First-principles data

* PtNiCoFe in Pmmm: DFT (PBEsol) density 12.82 g/cm³, mean distance to the nearest neighbour 2.544 Å, mean distance from Ni to its 12 nearest neighbours 2.565 Å, mean distance from Pt to its 12 nearest neighbours 2.565 Å
* ordered HfTe1.5Se0.5 in Cm: r2SCAN+D3(BJ) density 7.649 g/cm³, mean distance to the nearest neighbour 2.773 Å, lattice constant a 14.99 Å, lattice constant b 3.918 Å, lattice constant c 6.786 Å, β of the conventional cell 116.9 °
* Ir3Ge in I4/mcm: DFT (r2SCAN) density 18.89 g/cm³, mean distance to the nearest neighbour 2.519 Å, lattice constant a 5.282 Å, lattice constant c 8.184 Å, mean distance from the Ir site to its first shell of neighbours 2.769 Å
* TlCu4Mg in F-43m: DFT (r2SCAN) density 9.194 g/cm³, mean distance to the nearest neighbour 2.624 Å, lattice constant a 7.040 Å, mean distance from the Tl site to its 16 nearest neighbours 2.952 Å
* LiSrSi in P6_3/mmc: DFT (r2SCAN) density 2.712 g/cm³, mean distance to the nearest neighbour 2.933 Å, lattice constant a 4.719 Å, lattice constant c 7.788 Å, mean distance from the Li site to its 3 nearest neighbours 2.725 Å
* PbGa2MgN4 in I-42m: DFT (r2SCAN) density 6.773 g/cm³, mean distance to the nearest neighbour 2.008 Å, lattice constant a 4.678 Å, lattice constant c 9.567 Å, mean distance from the Pb site to its 4 nearest neighbours 2.173 Å
* GaSr2Ge in Amm2: DFT (r2SCAN) density 4.415 g/cm³, mean distance to the nearest neighbour 2.974 Å, lattice constant a 4.290 Å, lattice constant b 4.716 Å, lattice constant c 11.81 Å, mean distance from the Sr site to its 7 nearest neighbours 3.352 Å
* Au4MnTi in Cmmm: DFT (r2SCAN) density 14.63 g/cm³, mean distance to the nearest neighbour 2.785 Å, mean distance from Mn to its 10 nearest neighbours 2.820 Å, mean distance from Ti to its 10 nearest neighbours 2.816 Å
* Ga3AlP2Bi2 in P3m1: DFT (r2SCAN) density 5.783 g/cm³, mean distance to the nearest neighbour 2.469 Å, lattice constant a 4.148 Å, lattice constant c 13.80 Å, mean distance from the Bi site to its 4 nearest neighbours 2.668 Å
* Mg3Ir2PdIn3 in P-62m: DFT (r2SCAN) density 9.480 g/cm³, mean distance to the nearest neighbour 2.746 Å, lattice constant a 7.615 Å, lattice constant c 3.168 Å, mean distance from the Pd site to its 11 nearest neighbours 2.818 Å
* Cr3SnGe2 in P6/mmm: DFT (r2SCAN) density 7.346 g/cm³, mean distance to the nearest neighbour 2.539 Å, lattice constant a 5.189 Å, lattice constant c 4.072 Å, mean distance from the Cr site to its 10 nearest neighbours 2.568 Å
* ordered In0.5Ga0.5Ni in P4/mmm: DFT (r2SCAN) density 9.256 g/cm³, mean distance to the nearest neighbour 2.542 Å, lattice constant a 2.940 Å, lattice constant c 6.266 Å, mean distance from the In site to its 14 nearest neighbours 2.855 Å
* ordered Sc0.2In0.8N in I-4m2: DFT (r2SCAN) density 6.183 g/cm³, mean distance to the nearest neighbour 2.148 Å, lattice constant a 3.531 Å, lattice constant c 24.74 Å, mean distance from the In site to its 4 nearest neighbours 2.168 Å
* Ga3BNAs3 in Pmm2: DFT (r2SCAN) density 5.542 g/cm³, mean distance to the nearest neighbour 2.172 Å, lattice constant a 3.633 Å, lattice constant b 3.641 Å, lattice constant c 10.39 Å, mean distance from the B site to its 4 nearest neighbours 2.150 Å
* CdAg3 in Pm-3m: DFT (r2SCAN) density 10.08 g/cm³, mean distance to the nearest neighbour 2.939 Å, lattice constant a 4.157 Å, mean distance from the Cd site to its 12 nearest neighbours 2.939 Å
* ScNaSe2 in R-3m: DFT (r2SCAN) density 4.082 g/cm³, mean distance to the nearest neighbour 2.789 Å, lattice constant a 3.930 Å, lattice constant c 20.61 Å, mean distance from the Na site to its 6 nearest neighbours 2.973 Å; vs observed: a = 3.919 Å (single crystal, single-crystal XRD)
* ordered In0.5Ga0.5Sb in R3m: DFT (r2SCAN) density 5.548 g/cm³, mean distance to the nearest neighbour 2.716 Å, lattice constant a 4.486 Å, lattice constant c 44.11 Å, mean distance from the Sb site to its 4 nearest neighbours 2.752 Å
* Sc4Dy in I4/mmm: DFT (PBEsol) density 4.642 g/cm³, mean distance to the nearest neighbour 3.221 Å, lattice constant a 3.250 Å, lattice constant c 23.18 Å, mean distance from the Dy site to its 12 nearest neighbours 3.309 Å
* Ca3PI3 in Pmm2: DFT (r2SCAN) density 3.149 g/cm³, mean distance to the nearest neighbour 2.952 Å, lattice constant a 5.007 Å, lattice constant b 6.136 Å, lattice constant c 9.131 Å, mean distance from the Ca site to its first shell of neighbours 2.852 Å
* NiMn2CoFe2 in P4mm: DFT (r2SCAN) density 7.518 g/cm³, mean distance to the nearest neighbour 2.544 Å, lattice constant a 2.658 Å, lattice constant c 10.60 Å, mean distance from the Mn site to its 12 nearest neighbours 2.642 Å
* HgPdYGe2 in I-4m2: DFT (r2SCAN) density 9.110 g/cm³, mean distance to the nearest neighbour 2.655 Å, lattice constant a 4.226 Å, lattice constant c 11.05 Å, mean distance from the Hg site to its 4 nearest neighbours 2.627 Å
* Li3Te2 in P4mm: DFT (r2SCAN) density 3.724 g/cm³, mean distance to the nearest neighbour 2.760 Å, lattice constant a 4.062 Å, lattice constant c 7.459 Å, mean distance from the Li site to its first shell of neighbours 3.022 Å
* ordered Cd0.5Zn0.5O in I4_1/amd: DFT (r2SCAN) density 7.525 g/cm³, mean distance to the nearest neighbour 2.096 Å, lattice constant a 4.580 Å, lattice constant c 8.829 Å, mean distance from the Cd site to its 6 nearest neighbours 2.326 Å
* NiPtLa in Imma: DFT (r2SCAN) density 11.92 g/cm³, mean distance to the nearest neighbour 2.795 Å, lattice constant a 5.296 Å, lattice constant b 5.535 Å, lattice constant c 7.464 Å, mean distance from the Pt site to its 6 nearest neighbours 2.705 Å
* CuLaSi in P6_3/mmc: DFT (PBEsol) density 6.159 g/cm³, mean distance to the nearest neighbour 2.665 Å, lattice constant a 4.179 Å, lattice constant c 8.220 Å, mean distance from the Cu site to its 3 nearest neighbours 2.413 Å; vs observed: a = 4.265, c = 8.154 Å (diffraction)
* Mn4PtCo3 in Im-3m: DFT (r2SCAN) density 9.826 g/cm³, mean distance to the nearest neighbour 2.532 Å, lattice constant a 5.848 Å, mean distance from the Pt site to its 8 nearest neighbours 2.532 Å
* Mg2ZnCd3S2Se4 in P1: hybrid DFT (HSE06) density 4.457 g/cm³, mean distance to the nearest neighbour 2.479 Å, lattice constant a 6.812 Å, lattice constant b 7.237 Å, lattice constant c 7.238 Å, mean distance from Cd to its 4 nearest neighbours 2.628 Å
* HgAg2SiTe2Se2 in Pc: DFT (PBEsol) density 6.463 g/cm³, mean distance to the nearest neighbour 2.481 Å, lattice constant a 7.123 Å, lattice constant b 7.320 Å, lattice constant c 11.02 Å, β of the conventional cell 129.9 °
* YAl in Pm-3m: DFT (r2SCAN) density 4.112 g/cm³, mean distance to the nearest neighbour 3.121 Å, lattice constant a 3.604 Å, mean distance from the Al site to its 8 nearest neighbours 3.121 Å; vs observed: a = 3.754 Å (CsCl type, 298 K); YAl (Cmcm): density 3.921 g/cm³ (X-ray density)
* V2BaO6 in C2/m: DFT (PBEsol) density 3.464 g/cm³, mean distance to the nearest neighbour 1.817 Å, lattice constant a 11.72 Å, lattice constant b 3.731 Å, lattice constant c 7.466 Å, β of the conventional cell 100.1 °
* TaV3N in Pm-3m: DFT (r2SCAN) density 9.157 g/cm³, mean distance to the nearest neighbour 2.155 Å, lattice constant a 3.980 Å, mean distance from the V site to its 2 nearest neighbours 1.990 Å
* MgTiO3 in Cmc21: DFT (r2SCAN) density 3.873 g/cm³, mean distance to the nearest neighbour 1.959 Å, lattice constant a 2.946 Å, lattice constant b 13.97 Å, lattice constant c 5.006 Å, mean distance from the Mg site to its 4 nearest neighbours 2.052 Å; vs observed: MgTiO3 (hexagonal, R-3): density 3.91 g/cm³